Comparing methods with experiment: lattice constant c

### Ti5Ga3 (P63/mcm)
| source | value | notes |
|---|---|---|
| experiment | 5.288 Å | diffraction |
| GGA-PBEsol | 5.225 Å | calculated |

### BaCuSF (P4/nmm)
| source | value | notes |
|---|---|---|
| experiment | 9.033 Å | - |
| r²SCAN | 9.071 Å | calculated |
| HSE | 9.061 Å | calculated |
| GGA-PBE | 9.106 Å | calculated |
| GGA-PBEsol | 8.952 Å | calculated |
| DFT-LDA | 8.867 Å | calculated |

### SbAs (R3m)
| source | value | notes |
|---|---|---|
| experiment | 10.889 Å | single crystal, 295 K, single-crystal X-ray diffraction |
| r²SCAN | 11.09 Å | calculated |
| GGA-PBE | 10.97 Å | calculated |
| DFT-LDA | 10.44 Å | calculated |
| rev-vdW-DF2 | 10.91 Å | calculated |
| HSE | 10.81 Å | calculated |

### TbRh2Ge2 (I4/mmm)
| source | value | notes |
|---|---|---|
| experiment | 10.28 Å | diffraction |
| experiment | 10.3 Å | diffraction |
| GGA-PBEsol | 10.27 Å | calculated |

### Ca2CuFeO3S (P4/nmm)
| source | value | notes |
|---|---|---|
| experiment | 14.948 Å | powder XRD |
| experiment | 14.959 Å | 300 K, synchrotron powder X-ray diffraction |
| GGA-PBEsol | 14.78 Å | calculated |

### KAgSe (P4/nmm)
| source | value | notes |
|---|---|---|
| experiment | 7.59 Å | PbFCl type, X-ray diffraction |
| r²SCAN | 7.692 Å | calculated |
| GGA-PBEsol | 7.645 Å | calculated |
| HSE | 7.694 Å | calculated |

### EuAl3B4O12 (R32)
| source | value | notes |
|---|---|---|
| experiment | 7.273 Å | huntite |
| GGA-PBEsol | 7.274 Å | calculated |

### ZnS (R3m)
| source | value | notes |
|---|---|---|
| experiment | 37.44 Å | 12R, hexagonal axes |
| HSE | 37.63 Å | calculated |
| r²SCAN | 37.4 Å | calculated |
| GGA-PBE | 37.79 Å | calculated |
| GGA-PBEsol | 37.19 Å | calculated |